Crystal; Symmetry; Case; experiment; Method; Remark; Result
Si5H4; Imma; -; -; r2SCAN+rVV10; -; "ρ_calc 1.72 g/cm³; formation energy ΔEcp relative to the most competing phases 39 meV atom⁻¹; E_coh 3.68 eV atom⁻¹"
ErYbMg2; P4/mmm; -; -; r²SCAN; -; "ρ_calc 5.90 g/cm³; electronic density of states at the Fermi level N(EF) 1.17 per eV per atom"
Mo3Al2Si4; C2; -; -; r²SCAN; -; atomic volume 13.9 Å^3/atom
NaBiTi2O6; Pmc21; -; "Bi0.5Na0.5TiO3 (rhombohedral perovskite, R3c): band gap = 3.3 eV; Na0.5Bi0.5TiO3 (alloy, R3c): optical gap = 3.03 eV (ceramic, direct-gap Tauc extrapolation, UV-visible Tauc plot)"; HSE06; -; "calculated direct band gap 3.85 eV; bandgap calculated with spin–orbit coupling (SOC) 3.68 eV"
langbeinite-type Cs2Mg2W3O12; -; -; -; r2SCAN, of the electrons alone, at long wavelengths; -; "refractive index 1.686; n_max − n_min 0.000"
Zn3Ga2Si3N8; P-4; -; -; r2SCAN+rVV10; -; "ρ_calc 5.29 g/cm³; formation energy ΔEcp relative to the most competing phases 22 meV atom⁻¹; E_coh 4.92 eV atom⁻¹"
GaSBr; Pnma; -; -; HSE06; -; calculated energy gap 3.34 eV
Sc2TcAl; Fm-3m; -; -; r²SCAN; -; "ρ_calc 4.96 g/cm³; formation energy ΔEcp relative to the most competing phases 31 meV atom⁻¹; E_coh 4.87 eV atom⁻¹; electronic density of states at the Fermi level N(EF) 0.49 per eV per atom"
RbNaMg2F6; P4mm; -; -; PBE0; -; "calculated direct band gap 9.67 eV; ρ_calc 3.50 g/cm³"
K3Sm(BO3)2; Pnma; -; -; r2SCAN, quasi-harmonic to first order; -; "direction-averaged linear expansion coefficient αL(300 K) computed with the r2SCAN functional 16.3 10⁻⁶/K; r2SCAN-calculated mean Grüneisen constant at 300 K 1.40; constant-volume thermal pressure coefficient at 300 K from the r2SCAN functional 2.81 MPa/K; αa (300 K, r2SCAN) 24.7 10⁻⁶/K; linear thermal expansion coefficient along the b axis at 300 K (r2SCAN) -5.7 10⁻⁶/K; thermal expansion coefficient along the c axis at 300 K calculated with r2SCAN 30.0 10⁻⁶/K"
Na5LuW4O16; I41/a; -; highest zone-centre phonon = 935 cm⁻¹ (powder, ATR-FTIR); r²SCAN; without LO-TO splitting; highest Γ-point phonon frequency 955 cm^-1
TlPb2SbTe4; Cmmm; -; -; r2SCAN+rVV10; without LO-TO splitting; highest Γ-point phonon frequency 119 cm^-1
MgZnSi2O6; Pbca; -; -; r²SCAN; -; "hole effective mass in the heaviest direction 19.64 m₀; energy separation to the next band at the valence band maximum 0.03 eV; smallest splitting between the lowest and next conduction bands near the conduction band minimum 0.35 eV; minimum energy spacing between the highest and second-highest valence bands near the band edge 0.00 eV; abs(Ec↑ − Ec↓) 0.00 eV; magnitude of the exchange splitting of the valence band edge 0.00 eV"
WTc3AlB4; Imm2; -; -; LDA; -; "TD-DFT optical penetration depth δp at λ = 30.4 nm 16.9 nm; TD-DFT optical penetration depth δp at λ = 58.4 nm 6.4 nm; 30.4 nm reflectivity calculated with time-dependent DFT 0.54 %; 58.4 nm reflectivity calculated with time-dependent DFT 32.7 %"
Rb2SiF6 (rubidium silicofluoride); Fm-3m; -; refractive index = 1.3534 (at 589 nm); r2SCAN, of the electrons alone, at long wavelengths; -; "refractive index 1.373; n_max − n_min 0.000"
Mn2IrPt; P4/mmm; -; -; PBE; -; atomic volume 14.0 Å^3/atom
CaMgP2Se6; R3; -; -; r2SCAN+rVV10; -; atomic volume 25.4 Å^3/atom
ordered Cs2Te0.5S2.5; P1; -; -; G0W0 with the Bethe-Salpeter equation (from r2SCAN); -; "calculated optical energy gap from BSE on top of G0W0 2.34 eV; lowest direct exciton energy (G0W0+BSE) 2.34 eV; calculated electron–hole binding energy counted in the optical gap E_opt 0.68 eV"
RaHfSeS2; Ima2; -; -; r2SCAN+rVV10; -; "ρ_calc 6.96 g/cm³; formation energy ΔEcp relative to the most competing phases 25 meV atom⁻¹; E_coh 5.48 eV atom⁻¹"
NaAlSe2; I-42d; -; -; HSE06; -; magnetic moment 0.00 Bohr magnetons per atom
SrHgF4; I4/mcm; -; -; PBEsol; -; magnetic moment 0.00 Bohr magnetons per atom
NH4GaF4 (ammonium tetrafluorogallate); I-4c2; -; -; r2SCAN+D4; -; atomic volume 8.6 Å^3/atom
Bi2CdS4; C2/m; -; -; r2SCAN+D4; -; "ρ_calc 6.37 g/cm³; formation energy ΔEcp relative to the most competing phases 1 meV atom⁻¹"
Tb3Mg5Ni4H16; R3; -; -; r²SCAN; 4f moments left out; magnetic moment 0.00 Bohr magnetons per atom
La2CCl; P63/mmc; -; -; r²SCAN; -; calculated energy gap 0.00 eV
MgBe3Ge2O8; P3; -; -; r2SCAN+rVV10; -; "frequency of the softest optical mode at the Brillouin-zone center -49 cm^-1; maximum zone-center phonon frequency with LO-TO splitting 1072 cm^-1"
TbAlGeTe; P3m1; temperature: 300; -; scattering in proportion to the density of states in PBEsol with spin-orbit coupling; -; Seebeck coefficient α (no doping, 300 K, 1/τ ∝ DOS) 38 uV/K
Mg5HgGa3Al; R3m; -; -; r²SCAN; -; "hyperbolic bandwidth 0.00 eV; C*ab 8; CIELAB lightness 89; a* (CIE 1976 L*a*b*) 8; CIELAB b* 1; minimum ħω_p over polarizations 8.50 eV"
HgTiO3; R-3c; -; -; r²SCAN; -; heat of formation -2.08 eV atom⁻¹
In2TaSe2; R3m; -; -; rev-vdW-DF2; -; magnetic moment 0.00 Bohr magnetons per atom
RaSbO3; Fm-3m; -; -; r²SCAN; -; magnetic moment 0.00 Bohr magnetons per atom
KGa2Al2; I4/mmm; -; -; phonons alone in r2SCAN, at 300 K; -; r2SCAN electron mean free path at 300 K 15.6 nm